Calculated properties

| crystal | space group | theory | formation energy [eV/atom] | measured |
|---|---|---|---|---|
| potassium copper niobium sulfide K$_2$CuNbS$_4$ | Fddd | vdW-DF-cx | -1.09 | - |
| ThO2 | Fm-3m | RPBE | -3.69 | formation enthalpy -1227 kJ/mol (298.15 K, quoted from Huber et al.) |
| Cs$_2$W$_3$O$_9$(TeO$_3$) | P6$_3$ | PBE+U | -2.15 | - |
| B2 TiFe | - | HSE06+D3 | -0.14 | formation enthalpy -45 kJ/mol (at 298 K, by solution calorimetry) |